DFT results

BEEF-vdW, with its ensemble's spread predicts that Rh3 Sc1 (Pm-3m) has an E_form of -0.6 eV atom⁻¹. When it is measured, the formation enthalpy is -207 kJ/mol, or -0.536 eV per atom (give or take 0.015, by direct synthesis calorimetry).
r²SCAN0 predicts that β-NaFeO2-type LGSe has an E_form of -1.1 eV atom⁻¹.
RPBE gives melilite-type Sr2CdGe2OS6 an E_form of -1.2 eV atom⁻¹.
HSEsol predicts that Au2 Tm1 (I4/mmm) has an E_form of -0.9 eV atom⁻¹.
MS2 predicts that FeB-type lanthanum monosilicide has an E_form of -0.7 eV atom⁻¹. As measured, LaSi (Pnma) has a formation enthalpy of -130 kJ/mol (298 K).
B3LYP predicts that Cs2CrO4 (Pnma) has an E_form of -2.1 eV atom⁻¹. In experiments on Cs2CrO4 (Pnma), the formation enthalpy is -1429 kJ/mol (orthorhombic).
r2SCAN predicts that lead germanate (P3) has an E_form of -1.6 eV atom⁻¹.
PET-MAD (a learned potential that was trained on r²SCAN), at its own relaxed structure and not DFT's gives phenacite-type lithium tungstate an E_form of -2.4 eV atom⁻¹. Experiment gives it a formation enthalpy of -1603.7 kJ/mol (hexagonal, 298 K).
optB88-vdW predicts that forsterite (magnesium orthosilicate) (Pnma) has an E_form of -3.1 eV atom⁻¹. Experimentally, it has a formation enthalpy of -2178 kJ/mol (forsterite, 298 K).
r²SCAN+D3 gives zirconium tetrachloride (P2/c) an E_form of -2.1 eV atom⁻¹. Experiment gives it a formation enthalpy of -980.5 kJ/mol (single crystal, 298 K).
HSE06 gives cubic GaV4S8 an E_form of -1.2 eV atom⁻¹.
r²SCAN0 predicts that BaGa4Se7 (Pc) has an E_form of -1.1 eV atom⁻¹.